Computed values

With AM05, we obtain for klockmannite CuSe in P63/mmc an E_f of -0.09 eV per atom. When it is measured, the formation enthalpy is -39.6 kJ/mol (at 298 K, by calorimetry).
With vdW-DF3-opt2, we obtain for Yb2Ti2O7 in Fd-3m an E_f of -3.28 eV per atom.
With B3LYP, we obtain for lithium hydroxide (LiOH) in No. 129 an E_f of -1.71 eV per atom. In experiments on it, the formation enthalpy is -487.2 kJ/mol (tetragonal, 298 K).
Calculations on 1T-titanium(IV) sulfide with BEEF-vdW, with its ensemble's spread yield an E_f of -1.30 eV per atom. Measurements on it find a formation enthalpy of -97.3 kcal/mol, or -1.41 eV/atom (α, 298 K).
With optB86b-vdW, we obtain for K2EuGeSe5 in No. 14 an E_f of -1.07 eV per atom.
Calculations on green phase Gd211 with revPBE yield an E_f of -2.48 eV per atom.
With DFT (LDA), we obtain for K3Nb2AsSe11 in Cc an E_f of -0.72 eV per atom.
Calculations on VAu2 intermetallic in No. 63 with RPBE yield an E_f of -0.06 eV per atom.
Calculations on alpha-MnMoO4 in C2/m with PBE0 yield an E_f of -2.04 eV per atom. Measurements on it find a formation enthalpy of -284.8 kcal/mol (298 K, solution calorimetry).
Calculations on half-Heusler MnIrSn with r2SCAN+rVV10 yield an E_f of -0.32 eV per atom.
Calculations on rock-salt LiBr in Fm-3m with BLYP yield an E_f of -1.63 eV per atom. Experiment gives it a formation enthalpy of -83.9 kcal/mol (NaCl type, 298 K).
Calculations on CdI2-type titanium ditelluride with optB86b-vdW yield an E_f of -0.71 eV per atom. Experimentally, it has a formation enthalpy of -50.9 kcal/mol.
With r2SCAN+rVV10, corrected for spin-orbit coupling, we obtain for Sn2Ta2O7 in Fd-3m an E_f of -2.41 eV per atom.
Calculations on YCu2 intermetallic in No. 74 with LAK yield an E_f of -0.21 eV per atom.
With vdW-DF-cx, we obtain for cubic titanium tetrabromide an E_f of -1.17 eV per atom. When it is measured, the formation enthalpy is -617.98 kJ/mol (298 K).
With HSE06+D3, we obtain for EuSe2 in I4/mcm an E_f of -1.61 eV per atom.
With revPBE+D3, we obtain for tetragonal pentamolybdenum trisilicide an E_f of -0.55 eV per atom. As measured, it has a formation enthalpy of -314.4 kJ/mol (298 K, combustion calorimetry).
With DFT-HSE06, we obtain for ScAg2 intermetallic in No. 139 an E_f of -0.29 eV per atom.
Calculations on Bi2Ge3O9 in No. 176 with HSEsol yield an E_f of -1.60 eV per atom.
With r2SCAN+rVV10, corrected for spin-orbit coupling, we obtain for stannite Cu2CdSnSe4 in I-42m an E_f of -0.43 eV per atom.
With PBE+U, we obtain for trirutile cobalt tantalate an E_f of -2.80 eV per atom.
With LAK, we obtain for chalcopyrite cadmium tin arsenide an E_f of -0.21 eV per atom. When CdSnAs2 (I-42d) is measured, the formation enthalpy is -60.7 kJ/mol.
Calculations on PbHfO3 in Pbam with r2SCAN+D3 yield an E_f of -2.79 eV per atom.
With DFT-PBE, we obtain for Nb3Ir intermetallic in No. 223 an E_f of -0.43 eV per atom.
With DFT (LDA), we obtain for β-cadmium diphosphide an E_f of -0.12 eV per atom.
Calculations on Ba3Ho2P4S16 in Pbcn with revTPSS yield an E_f of -1.25 eV per atom.
With SCAN, we obtain for rock-salt TiN in Fm-3m an E_f of -1.96 eV per atom. When TiN (Fm-3m) is measured, the formation enthalpy is -337.9 kJ/mol (fcc metal lattice, 298 K).
With r2SCANh, we obtain for tetragonal europium vanadate in No. 141 an E_f of -3.01 eV per atom.
Calculations on melilite-type Sr2CdGe2OS6 with PBE0 yield an E_f of -1.36 eV per atom.
Calculations on 2H-molybdenum diselenide with BLYP (remark: it relaxed far from the starting structure) yield an E_f of -0.62 eV per atom. When MoSe2 (P63/mmc) is measured, the formation enthalpy is -234.2 kJ/mol, or -0.8091 eV/atom (powder, 298.15 K, fluorine-combustion calorimetry).
With vdW-DF-cx, we obtain for Na2ZnGe2Se6 in No. 140 an E_f of -0.60 eV per atom.
With optB86b-vdW, we obtain for YbCl2 in Pbca an E_f of -2.48 eV per atom. In experiments on YbCl2 (Pbca), the formation enthalpy is -799.1 kJ/mol (orthorhombic, 298 K).